Simulation summary

DFT-PBEsol predicts that NaLiZrF₆ in P312 has a ΔHf of -3.40 eV atom⁻¹.
DFT-PBEsol gives NiCo₂ in Fd3̄m an atomic volume of 11.0 A^3/atom.
DFT-r2SCAN gives In2BAl2P5 in I-4m2 an electron effective mass of 0.38 m_0.
MS2 predicts that Mg2BiSbO6 in R-3 (remark: doubtful: it includes the strain energy of another functional's geometry) has a ΔHf of -2.02 eV atom⁻¹.
DFT-PBEsol gives Y8Fe2InGa5 in I4/mmm (remark: without LO-TO splitting) a maximum zone-center phonon frequency (no LO-TO splitting) of 210 cm⁻¹.
PET-OMat-S (machine-learned potential) predicts that MgHg4SSe4 in R3m has a VRH shear modulus G of 14.68 GPa, a Young's modulus (Voigt–Reuss–Hill average) of 39.54 GPa, a C11 of 68.15 GPa, a C12 of 33.31 GPa, a C13 of 28.19 GPa and a C33 of 71.21 GPa.
r²SCAN+rVV10 predicts that Fe₇Ni₂ in P3̄1m has a density of states within about 0.2 eV of the Fermi energy of 0.602 states/eV per atom, a spin polarization near the Fermi level of -56.86 % and a highest spin magnetic moment among all atomic sites of 2.944 μB.
DFT-PBEsol gives KZnSbBr₂Cl₄ in C2 a ΔHf of -1.19 eV atom⁻¹.
mBJ gives GeSi₂O₆ in C222 an electron effective mass of 0.66 m_0.
DFT-r2SCAN gives Co₂Ag₂Ir₃ in Cm (-1.6% biaxial strain in the (001) plane) (remark: doubtful) an E_strain of 6.218 meV/atom and an average in-plane normal stress (+ tensile, − compressive) of -4.653 GPa.
DFT-HSE06 predicts that TiNbCo₂Si₄ in P4̄m2 (remark: doubtful: it includes the strain energy of another functional's geometry) has a ΔHf of -0.26 eV atom⁻¹.
MACE-MPA-0+D3(BJ) (machine-learned potential) predicts that Ga₂Al₃B₃N₈ in P6̄m2 (remark: without LO-TO splitting) has a maximum zone-center phonon frequency (no LO-TO splitting) of 1134 cm⁻¹.
r²SCAN-L predicts that Nb₃Al₂ in P4/mbm (at 5 GPa) has an atomic volume of 16.6 A^3/atom.
EV93 predicts that MgCo₂ in Fd3̄m (spins parallel) has a theoretical band gap of 0.00 eV.
SevenNet-0 (machine-learned potential) gives RbMnSe₂ in C2/c an atomic volume of 31.8 A^3/atom.
HSE03 gives VCo in Pm3̄m (-1.5% uniaxial strain along [111]) a magnetic moment of 1.01 μB/atom.
TM gives LaNi₂Ga in P6₃/mmc a density of states within about 0.2 eV of the Fermi energy of 0.782 states/eV per atom.
SCAN+rVV10 gives MnFe₃N₄ in Pc a theoretical band gap of 0.00 eV.
DFT-PBEsol gives La₂CoAg in P4/mmm a density of states within about 0.2 eV of the Fermi energy of 1.020 states/eV per atom and an energy difference ΔE with respect to the P21/m phase of 61.21 meV/atom.
DFT-HSE06 predicts that MnCr₂SiSe₆ in R3 (-1% biaxial strain in the (0001) plane) has an out-of-plane strain ε⊥ for the (0001) orientation of 0.842 %.
DFT-PBEsol gives Fe₅Ni₆Al in Immm (+1.5% uniaxial strain along [001]) a cell length a of 3.506 Å, a b of 7.003 Å, a c of 10.69 Å, a crystal density of 8.329 g/cc, a mean nearest-neighbour (NN) spacing of 2.450 Å and a shortest Ni–neighbor distance in the first coordination shell of 2.434 Å.
MACE-MPA-0 (machine-learned potential) predicts that NbZrW₂C₄ in Imma (Imma order with 46% unlike pairs) has a ΔHf of -0.31 eV atom⁻¹.
DFT (LDA) predicts that TiAl3-type VPt₃ (-3% uniaxial strain along [001]) has a theoretical band gap of 0.00 eV.
DFT-r2SCAN predicts that Cu2CrGeSe4 in I-42m (-1.5% biaxial strain in the (001) plane) has a magnetic moment of 0.50 μB/atom.
DFT-HSE06 gives WAgCoCu in F4̄3m (remark: doubtful) a magnetic moment of 0.39 μB/atom.
DFT-HSE06 predicts that Ca2Pt6Si in C2/m has a theoretical band gap of 0.00 eV.
WC predicts that rhombohedral CoLa₂MnO₆ has a density of states within about 0.2 eV of the Fermi energy of 0.520 states/eV per atom, a spin polarization near the Fermi level of -89.11 % and a highest spin magnetic moment among all atomic sites of 2.834 μB.
DD-PBE0 gives LaFI₂ in P6₃/mmc a theoretical smallest direct gap of 4.289 eV.
DFT-HSE06 gives SnSiTe₃ in P3̄1m (-0.75% biaxial strain in the (0001) plane) a theoretical band gap of 0.00 eV.
TM gives InGaB₂P₄ in C2 (C2 order) (remark: doubtful: it includes the strain energy of another functional's geometry) an energy difference ΔE with respect to the Amm2 ordered configuration of -11.13 meV/atom.
PET-MAD-S 1.6 (machine-learned potential) gives Ba₂Au₃Sn₄As in P4̄m2 an atomic volume of 26.8 A^3/atom.
optB86b-vdW gives C₅H₅Br₂N in Pca2₁ (at 6 GPa) an atomic volume of 10.3 A^3/atom. In the lab, C5H5Br2N (Pca21) at ambient pressure shows a volume of 13.59 Å³/atom (293 K, diffraction).